With DFT-HSE06, we obtain for Ba2 Cd1 S4 Sr1 in Cmmm, #65 a calculated Eg (direct) of 2.268 eV. Calculations on Na3Au3H4F2 in Cm with HISS yield a calculated Eg of 3.10 eV. Calculations on Nowotny–Juza LiZnN with PBEsol+D3 yield a calculated Eg of 0.81 eV. Experimentally, it has a band gap of 1.91 eV (at an unstated temperature). Calculations on cubic MnZrF6 with DD-r2SCANH yield a maximum local spin moment of 4.546 Bohr magnetons. Calculations on Cd1 Se4 Te1 Zn4 in Imm2, #44 (2 GPa) with DFT-HSE06 yield a distance from Se to its farthest first-shell neighbor of 2.615 Å and a volume change of -3.245 %. Calculations on Al2 In1 N6 Sc3 in P3m1, #156 with evGW0@PBEsol yield a calculated Eg (direct) of 2.567 eV. Calculations on Cu1 Hf2 Mo1 in P4/mmm, #123 with DFT-PBEsol yield a volume of 17.1 A^3/atom. With PET-OMAD-S (machine-learned potential), we obtain for Ru1 Sn2 in I4/mcm, #140 (remark: without LO-TO splitting) a highest phonon wavenumber at q = 0 (without LO–TO splitting) of 234 cm⁻¹. Calculations on Ca1 Co2 Ge2 Y1 in C2/m, #12 with DFT-PBEsol yield a volume of 18.2 A^3/atom. With MGGAC, we obtain for S2 Sb1 Sc1 in P1, #1 a directional harmonic mean hole mass ⟨1/mh*⟩⁻¹ of 0.475 m_e. Calculations on Al4 Bi3 Sb1 in P-43m, #215 with AM05 (remark: without LO-TO splitting) yield a highest phonon wavenumber at q = 0 (without LO–TO splitting) of 321 cm⁻¹. Calculations on Mg3 O2 Se1 in Cmc21, #36 with DFT-PBEsol yield an ε(0) of 9.7.